DFT results

formula; symmetry; functional; formation energy [eV/atom]; experiment
ordered Pd3In0.75Ga0.25; P4/mmm, tetragonal; r2SCAN; -0.47; -
RaPb(BO3)2; R-3, rhombohedral; r2SCAN; -2.29; -
Zr4Ru7Ge6; Im-3m, cubic; r2SCAN; -0.68; -
La3HfN4; Cmmm; r2SCAN; -1.57; -
TiNiIrGa; F-43m; r2SCAN; -0.70; -
Na6PtAs2; R-3m, rhombohedral; r2SCAN; -0.53; -
Ba2PtP2; C2/m, monoclinic; r2SCAN+rVV10; -1.17; -
La3AsTe2; P-3m1; r2SCAN+rVV10; -1.88; -
CeNiBi2; P4/nmm; r2SCAN+rVV10; -0.58; -
EuHfAs2; R-3m; r2SCAN; -1.41; -
RbNaB2Cl8; R-3m; r2SCAN+rVV10; -1.55; -
C11H7ClN4O; P-1, triclinic; r2SCAN+rVV10; -0.01; -
Y3MgNi8; R3m, rhombohedral; r2SCAN; -0.35; -
Rh3In; P63/mmc, hexagonal; r2SCAN; -0.20; -
ScHfCo2Al4; Amm2, orthorhombic; r2SCAN; -0.51; -
Ni2Pd9Zn; P4/mmm, tetragonal; r2SCAN; -0.09; -
KBa2P5; Cmc21, orthorhombic; r2SCAN+rVV10; -0.90; -
TiMo4Cr; C2/m, monoclinic; r2SCAN; -0.01; -
Li3FeSiO5; Pna21, orthorhombic; r2SCAN+U; -2.46; -
KSrHgSb; F-43m, cubic; r2SCAN+rVV10; -0.77; -
Cs2Ca2P6O18·2H2O; P21/c, monoclinic; r2SCAN; -2.36; -
KZrF5·H2O; P21/c, monoclinic; r2SCAN; -3.00; -
V5Si3; I4/mcm, tetragonal; r2SCAN; -0.59; formation enthalpy -395 kJ/mol
Mo2N; R-3m, rhombohedral; r2SCAN; -0.30; Mo2N (I41/amd): formation enthalpy -81.89 kJ/mol, or -0.2829 eV/atom (powder, 298 K, combustion calorimetry)